Formula & Symmetry & Case & lab value & Theory & Remark & Result \\
\hline
Al$_2$GaIn$_3$N$_6$ & P3m1 & -1.2% biaxial strain in the (11-20) plane & - & PBEsol & - & calculated smallest direct gap 0.600 eV \\
CoIrNiSi$_6$ & I4mm & +3% biaxial strain in the (001) plane, other dimensions held & - & PBE & - & mean distance to the nearest neighbour 2.408 Å; shortest distance from Co to its first shell of neighbours 2.369 Å; longest distance from Co to its first shell of neighbours 2.414 Å \\
tin(II) oxide & - & free-standing 2D crystal, on the lattice of PbO & - & HSE06@PBE & - & electron affinity 2.58 eV \\
FeW & Cmmm & -1% uniaxial strain along [001] & - & PBEsol & - & magnetic moment 0.00 μB per atom \\
fcc wolfram & - & - & - & PBEsol & - & density of states within about 0.2 eV of the Fermi level 1.255 states/eV per atom; mean Fermi velocity 4.845 10⁵ m/s \\
tritin tetranitride & I$\bar{4}$3d & - & - & PBE+D3 & doubtful: it includes the strain energy of another functional's geometry & formation energy 0.29 eV per atom \\
L21 Co$_2$FeGe & - & - & - & PBE & doubtful & density of states within about 0.2 eV of the Fermi level 0.771 states/eV per atom; spin polarisation near the Fermi level -51.76 % \\
W2MoS6 & - & sheet, +1.2% uniaxial strain along a shortest lattice vector & - & PBEsol & - & lattice constant a 3.182 Å; lattice constant b 16.30 Å; mean distance to the nearest neighbour 2.393 Å; height between the outermost atoms 3.123 Å; shortest distance from W to its first shell of neighbours 2.387 Å; longest distance from W to its first shell of neighbours 2.406 Å \\
GaInPSb & P3m1 & +2% biaxial strain in the (0001) plane, other dimensions held & - & PET-MAD-S 1.6 (machine-learned potential) & - & energy relative to the unstrained cell 7.471 meV/atom; mean in-plane stress, positive in tension 2.081 GPa \\
CeBaNaAsO6 & #216 & - & - & LDA & - & calculated smallest direct gap 1.711 eV \\
CHfN$_2$Zr$_2$ & I4/mmm & - & - & RPBE & doubtful: it includes the strain energy of another functional's geometry & formation energy -1.39 eV per atom \\
Co$_2$CuNi$_2$ & R$\bar{3}$m & +3% biaxial strain in the (0001) plane, other dimensions held & - & PET-OMat-S (machine-learned potential) & - & energy relative to the unstrained cell 26.05 meV/atom; mean in-plane stress, positive in tension 11.68 GPa \\
bcc columbium & - & - & a = 3.3 Å (body-centred cubic, 300 K, X-ray diffraction), density = 8.59 g/cm³ & PBE & - & lattice constant a 3.310 Å; density 8.509 g/cm³; mean distance to the nearest neighbour 2.866 Å \\
diyttrium triselenide & Pnma & +2% biaxial strain in the (001) plane, other dimensions held & - & HSE06@PBE & - & calculated smallest direct gap 1.287 eV \\
stannite copper manganese tin sulfide & I$\bar{4}$2m & -1.5% uniaxial strain along [100] & - & PBE & doubtful & mean transverse strain 0.641 % \\
O$_6$SnSr$_2$Zr & I4/m & - & - & HSE06@PBE & - & calculated smallest direct gap 6.045 eV \\